DFT results

Zr$_2$TiCo$_3$Cu$_6$ (Cmmm, No. 65) | HSE | calculated bandgap 0.00 eV
TiNi2Al5 (P2/m) | HSE12s | calculated bandgap 0.00 eV
Ca$_4$AsS$_2$Cl (I4/mmm, No. 139) | WC | c$_{13}$ 18.61 GPa | c$_{33}$ 102.1 GPa | c$_{44}$ 26.83 GPa | ν$_H$ 0.224 | polycrystalline longitudinal sound velocity 5.778 km/s | polycrystalline transverse sound velocity 3.448 km/s
W$_3$Mo$_2$Ru$_3$ (Pm, No. 6), at 20 GPa | LDA+SOC | density of states within about 0.2 eV of the Fermi energy 0.956 states/eV per atom
SrTiIrAl (F$\bar{4}$3m, No. 216) | GGA-PBEsol | bulk modulus B 115 GPa
In3Ga5N5As3 (Pmm2) | MVS (remark: doubtful) | refractive index n (λ = 193 nm) 2.132
Ga$_5$PAs$_4$ (Imm2, No. 44), +3% biaxial strain in the (001) plane | GGA-PBEsol | calculated bandgap 0.25 eV; vs lab value: unstrained Ga5PAs4 (alloy, F-43m): band gap 1.62 eV (300 K)
HfZrC2 (P-6m2) | GGA-PBEsol | calculated bandgap 0.00 eV
Ta$_6$WMo (I4/mmm, No. 139), +0.5% biaxial strain in the (110) plane | EAM (force field) | E(ε) − E(0) 0.682 meV/atom | average in-plane stress (σ$_{xx}$ + σ$_{yy}$)/2 (tensile > 0) 1.250 GPa
tin monoxide (I4/m, No. 87), +2.4% biaxial strain in the (100) plane, other dimensions held | r2SCAN+rVV10 | hole conductivity effective mass (directional harmonic mean) 1.062 mₑ | E(ε) − E(0) 3.429 meV/atom | average in-plane stress (σ$_{xx}$ + σ$_{yy}$)/2 (tensile > 0) 1.290 GPa
RhPt$_6$Ag$_3$ (P3m1, No. 156) | GGA-PBEsol | density of states within about 0.2 eV of the Fermi energy 1.105 states/eV per atom | electron spin polarization in an energy window around E$_F$ 1.21 % | largest single-site spin moment (m$_{max}$) 0.202 μB
PbSnMgTe$_3$ (Imm2, No. 44) | r²SCAN | mean atomic volume 31.4 Å³/atom
Na$_3$BrI$_2$ (Cm, No. 8), P1 order | MVS | electron effective mass m* 0.41 mₑ
α-magnesium sesquicarbide | revTPSS | electron effective mass m* 0.45 mₑ
HfZr2S5Te (P1), -1% biaxial strain in the (001) plane | CHGNet 0.3.0+D3(BJ) (machine-learned potential) | mean atomic volume 23.3 Å³/atom
AuSn$_2$Sb$_3$ (Cc, No. 9) | r²SCAN | lattice parameter a 7.921 Å | lattice constant b 13.75 Å | cell length c 7.913 Å | mass density 6.541 g cm⁻³ | average nearest-neighbor distance 2.730 Å | angle β between the conventional lattice vectors a and c 109.6 deg